Calculated properties

Calculations on CuHP2O6 [R32] with PBE+D3(BJ) (remark: doubtful) yield a density of states within about 0.2 eV of the Fermi level of 0.112 states/eV per atom. With optB88-vdW, we obtain for C1 Si2 Sn1 [No. 25] (at 10 GPa) a density of states within about 0.2 eV of the Fermi level of 0.240 states/eV per atom and a mean Fermi velocity of 8.485 10⁵ m/s. Calculations on Bi4 C1 Zr4 [No. 139] with RPBE yield a density of states within about 0.2 eV of the Fermi level of 0.917 states/eV per atom. Calculations on O1 Te1 V1 [No. 65] (same cell size and shape as TaOTe) with DFT-PBEsol yield a density of states within about 0.2 eV of the Fermi level of 0.859 states/eV per atom, a spin polarisation near the Fermi level of 77.03 % and a largest spin moment on one atom of 1.864 μB. With DFT-PBE, we obtain for zirconium titanium nitride (ZrTiN₂) [No. 59] a density of states within about 0.2 eV of the Fermi level of 0.395 states/eV per atom. With WC, we obtain for an isolated sheet of tungsten disulfide a density of states within about 0.2 eV of the Fermi level of 0.433 states/eV per atom. Calculations on IrCoAl₂ intermetallic [No. 123] (uniaxially strained by +3.6% along [001], zero transverse strain) with DFT-PBEsol yield a density of states within about 0.2 eV of the Fermi level of 0.361 states/eV per atom, a mean Fermi velocity of 3.814 10⁵ m/s, a spin polarisation near the Fermi level of 34.91 %, a largest spin moment on one atom of 0.301 μB, an energy relative to the unstrained cell of 16.06 meV/atom and a uniaxial stress, positive in tension of 10.34 GPa. With DFT-PBE, we obtain for NiAs-type PtSb [No. 194] a density of states within about 0.2 eV of the Fermi level of 0.486 states/eV per atom, a mean Fermi velocity of 7.438 10⁵ m/s, a shear modulus (Hill average) of 32.03 GPa, a Young's modulus (Hill average) of 88.49 GPa, an elastic constant C11 of 163.1 GPa and an elastic constant C12 of 107.6 GPa. Calculations on Sc3V3Tl2C2 [P-4m2] (+1% biaxial strain in the (110) plane) with DFT (r2SCAN) yield a density of states within about 0.2 eV of the Fermi level of 0.396 states/eV per atom, a spin polarisation near the Fermi level of 37.86 % and a largest spin moment on one atom of 1.943 μB. Calculations on hafnium indium carbide MAX phase ((0001) in-plane biaxial strain of +3%) with DFT-PBE yield a density of states within about 0.2 eV of the Fermi level of 0.256 states/eV per atom and a mean in-plane stress, positive in tension of 8.364 GPa. Calculations on In₃Ga intermetallic [No. 65] with DFT-PBEsol yield a density of states within about 0.2 eV of the Fermi level of 0.436 states/eV per atom, a shear modulus (Hill average) of 4.71 GPa and a Young's modulus (Hill average) of 13.66 GPa. Calculations on C2 N3 Nb2 W3 [No. 187] ((0001) in-plane biaxial strain of +2%) with WC yield a density of states within about 0.2 eV of the Fermi level of 0.269 states/eV per atom. Calculations on hafnium tungsten niobium nitride (Hf₂W₂NbN₅) [No. 8] with DFT-PBEsol yield a density of states within about 0.2 eV of the Fermi level of 0.299 states/eV per atom. With DFT-PBE, we obtain for 3R-silver nickelate (uniaxially strained by -1.6% along [112̄0]) a density of states within about 0.2 eV of the Fermi level of 0.499 states/eV per atom, a mean Fermi velocity of 2.308 10⁵ m/s, a spin polarisation near the Fermi level of 73.29 %, a largest spin moment on one atom of 0.714 μB, an energy relative to the unstrained cell of 0.745 meV/atom and a uniaxial stress, positive in tension of -1.244 GPa. Experimentally, unstrained AgNiO2 (2H delafossite, charge-ordered tripled cell, P6322) has an ordered moment of 1.552 μB (for Ni, 4 K, neutron powder diffraction). Calculations on C2 Hf3 N2 V1 [No. 156] with DFT (r2SCAN) yield a density of states within about 0.2 eV of the Fermi level of 0.661 states/eV per atom. Calculations on TiWRu₂ intermetallic [No. 123] with DFT-PBEsol yield a density of states within about 0.2 eV of the Fermi level of 0.717 states/eV per atom and a mean Fermi velocity of 4.504 10⁵ m/s. Calculations on PtNi₃Al₄ intermetallic [No. 123] (uniaxially strained by -3% along [110]) with DFT-PBE yield a density of states within about 0.2 eV of the Fermi level of 0.422 states/eV per atom. Calculations on tungsten molybdenum nitride (WMoN₂) [No. 164] (uniaxially strained by -1.5% along [0001]) with rSCAN yield a density of states within about 0.2 eV of the Fermi level of 0.422 states/eV per atom and a mean Fermi velocity of 7.573 10⁵ m/s. With DFT-PBEsol, we obtain for lanthanum iron germanide (LaFeGe) [No. 189] a density of states within about 0.2 eV of the Fermi level of 0.935 states/eV per atom, a spin polarisation near the Fermi level of -27.98 % and a largest spin moment on one atom of 2.473 μB. With DFT-PBE, we obtain for an isolated sheet of copper iron chloride (CuFeCl₄) (+0.5% in-plane biaxial strain) a density of states within about 0.2 eV of the Fermi level of 0.579 states/eV per atom, a spin polarisation near the Fermi level of -97.43 %, a largest spin moment on one atom of 3.803 μB, an energy relative to the unstrained cell of 0.264 meV/atom and a mean in-plane stress, positive in tension of 0.228 N/m. With DFT-PBE, we obtain for PdPt3 [Pm-3m] a density of states within about 0.2 eV of the Fermi level of 1.879 states/eV per atom. With MS2, we obtain for C4 Si3 W1 [No. 156] a density of states within about 0.2 eV of the Fermi level of 0.264 states/eV per atom. With LDA (VWN), we obtain for In [Pm-3m] a density of states within about 0.2 eV of the Fermi level of 0.533 states/eV per atom and a mean Fermi velocity of 13.56 10⁵ m/s. Calculations on MnFePd3Ni3 [P2/m] with WC yield a density of states within about 0.2 eV of the Fermi level of 0.692 states/eV per atom, a spin polarisation near the Fermi level of -42.67 % and a largest spin moment on one atom of 3.458 μB. Calculations on eta-AuSn₄ [No. 68] ((010) in-plane biaxial strain of +0.75%) with SCAN yield a density of states within about 0.2 eV of the Fermi level of 0.417 states/eV per atom, an energy relative to the unstrained cell of 0.969 meV/atom and a mean in-plane stress, positive in tension of 0.675 GPa. With revPBE, we obtain for ZnAl [Pm-3m] a density of states within about 0.2 eV of the Fermi level of 0.374 states/eV per atom and a mean Fermi velocity of 16.98 10⁵ m/s. Calculations on thallium germanide (Tl₃Ge) [No. 194] (same cell size and shape as Tl₃Pb) with DFT (r2SCAN) (remark: doubtful) yield a density of states within about 0.2 eV of the Fermi level of 0.551 states/eV per atom. Calculations on NaWO3 [Pm-3m] with PBE+U (remark: doubtful) yield a density of states within about 0.2 eV of the Fermi level of 0.203 states/eV per atom. With DFT (r2SCAN), we obtain for bcc silver a density of states within about 0.2 eV of the Fermi level of 0.268 states/eV per atom and a mean Fermi velocity of 14.70 10⁵ m/s. Calculations on gold copper magnesium silicide (AuCuMg₂Si₂) [No. 22] with AM05 yield a density of states within about 0.2 eV of the Fermi level of 0.375 states/eV per atom. With DFT-PBEsol, we obtain for palladium titanium germanide (PdTiGe) [No. 129] a density of states within about 0.2 eV of the Fermi level of 0.842 states/eV per atom. With DFT (r2SCAN), we obtain for face-centered cubic iridium a density of states within about 0.2 eV of the Fermi level of 0.904 states/eV per atom, a mean Fermi velocity of 7.981 10⁵ m/s, a shear modulus (Hill average) of 238.3 GPa, a Young's modulus (Hill average) of 590.6 GPa, an elastic constant C11 of 634.4 GPa and an elastic constant C12 of 249.6 GPa. Experimentally, it has a shear modulus of 210 GPa (fcc, 298 K, annealed), a Young's modulus of 528 GPa (fcc, 293 K), a C11 of 580 GPa (fcc, 298 K) and a C12 of 242 GPa (fcc, 298 K).